{"formula": "tetragonal MgAu5As", "sg": "P4/mmm", "xc": "r2SCAN", "a [Å]": 4.125, "lattice parameter c [Å]": 7.646}
{"formula": "trigonal BaScV2O8", "sg": "P-3m1", "case": "neutral Ba_i, 36-atom cell", "xc": "r2SCAN", "maximum host-atom displacement [Å]": 0.188}
{"formula": "tetragonal TiPt2Al", "sg": "P4/mmm", "xc": "r2SCAN", "D(E) averaged from about 0.4 eV below to about 0.4 eV above EF [states/eV per atom]": 0.683}
{"formula": "trigonal Nb3TiC2Ge2(11-20) surface", "sg": "P3m1", "case": "4.7 Å film", "xc": "PBEsol", "surface energy [J/m^2]": 2.5}
{"formula": "Ti8PbO9", "sg": "R3m", "case": "close pair", "xc": "GFN1-xTB (tight binding)", "remark": "doubtful: it includes the strain energy of another functional's geometry", "defect pairing energy (negative when pairing is favourable) [eV]": 0.036}
{"formula": "trigonal In5GaAs6", "sg": "P3m1", "case": "neutral V_In (site 4 of 5), 36-atom cell, from the pure elements", "xc": "vdW-DF2", "remark": "doubtful: it includes the strain energy of another functional's geometry", "ΔEf [eV]": 1.3}
{"formula": "tetragonal Cr3Si4(110) surface", "sg": "I4/mmm", "case": "4.3 Å film", "xc": "PBEsol", "surface energy [J/m^2]": 2.0}
{"formula": "monoclinic AsSBr", "sg": "P21/m", "case": "atomically thin sheet, 1 layer", "xc": "HISS", "ionization energy [eV]": 7.1}
{"formula": "tetragonal RuIrO4", "sg": "I41md", "case": "neutral V_Ru, 24-atom cell", "xc": "PBEsol", "D(E) averaged from about 0.4 eV below to about 0.4 eV above EF [states/eV per atom]": 0.546}
{"formula": "monoclinic LiSeAsS(010) surface", "sg": "Cm", "case": "13.2 Å film", "xc": "HSE06", "calculated energy band gap [eV]": 1.0}
{"formula": "trigonal In8P4As3Sb", "sg": "P3m1", "case": "neutral In_As (site 1 of 3), 48-atom cell, from the pure elements", "xc": "OFR2", "remark": "doubtful: it includes the strain energy of another functional's geometry", "ΔEf [eV]": 2.1}
{"formula": "monoclinic ZrO2", "sg": "P21/c", "case": "Lu substituting for Zr, 6.25% Lu", "xc": "HSE06", "remark": "doubtful: the cell isn't fully relaxed", "calculated widest band gap in the vicinity of the Fermi level [eV]": 3.741, "calculated electronic gap between occupied and empty levels [eV]": 1.602, "total spin moment ms of the cell [Bohr magnetons]": 1, "maximum site-projected spin moment [Bohr magnetons]": 0.775, "measured": "undoped ZrO2 (P21/c): band gap = 5.5 eV"}
{"formula": "rhombohedral Pt2CuZn", "sg": "R-3m", "case": "neutral V_Cu, 36-atom cell", "xc": "BEEF-vdW", "D(E) averaged from about 0.4 eV below to about 0.4 eV above EF [states/eV per atom]": 0.475}
{"formula": "tetragonal Sc4FeCo3(100) surface", "sg": "I4/mmm", "case": "8.7 Å film", "xc": "HISS", "remark": "doubtful", "spin polarization near EF [%]": 44.20}
{"formula": "tetragonal Ba5Bi2O2", "sg": "P4/mmm", "case": "neutral V_Ba (13-fold site), 36-atom cell", "xc": "HSE06", "calculated widest band gap in the vicinity of the Fermi level [eV]": 1.017, "calculated electronic gap between occupied and empty levels [eV]": 0.000}
{"formula": "tetragonal Ir4Zn3Si", "sg": "I4/mmm", "case": "In_Zn (14-fold site), 1 in 12", "xc": "PBEsol", "D(E) averaged from about 0.4 eV below to about 0.4 eV above EF [states/eV per atom]": 0.277}
{"formula": "rhombohedral H4MnAs3NS6", "sg": "R3", "case": "P_N, 1 in 4", "xc": "LDA", "calculated widest band gap in the vicinity of the Fermi level [eV]": 1.255, "calculated electronic gap between occupied and empty levels [eV]": 1.255, "measured": "undoped H4MnAs3NS6 (R3): band gap = 2.08 eV (optical absorption edge)"}
{"formula": "hexagonal BaGa", "sg": "P63/mmc", "case": "neutral V_Ga, 24-atom cell", "xc": "SCAN", "remark": "doubtful", "D(E) averaged from about 0.4 eV below to about 0.4 eV above EF [states/eV per atom]": 0.774}
{"formula": "tetragonal Rh8Cu(110) surface", "sg": "I4/mmm", "case": "11.3 Å film", "xc": "mBEEF", "D(E) averaged from about 0.2 eV below to about 0.2 eV above EF [states/eV per atom]": 1.514}
{"formula": "WC-type NbN", "sg": "P-6m2", "case": "Mo_Nb, 25% Mo", "xc": "TPSS", "D(E) averaged from about 0.4 eV below to about 0.4 eV above EF [states/eV per atom]": 0.279}
{"formula": "hexagonal NbIr3(0001) surface", "sg": "P63/mmc", "case": "8.9 Å film", "xc": "r2SCAN+SOC", "surface energy [J/m^2]": 2.8}
{"formula": "AgGaSe2O8", "sg": "C2/m", "case": "neutral Ag-on-Ga antisite, 48-atom cell", "xc": "PBEsol", "remark": "doubtful: the moment doesn't fit the electron count, so bands are partly filled on this k-mesh", "total spin moment ms of the cell [Bohr magnetons]": 1.529, "maximum site-projected spin moment [Bohr magnetons]": 0.435}
{"formula": "monoclinic Bi4Te4SeS", "sg": "P2/m", "xc": "r2SCAN+rVV10", "E_form [eV/atom]": -0.4}
{"formula": "tetragonal Ag6GaSn", "sg": "P4/mmm", "case": "Pb_Ag (next to 8 Ag and 4 Ga), 1 in 24", "xc": "r2SCAN", "remark": "doubtful", "energy of substitution [eV]": 0.7}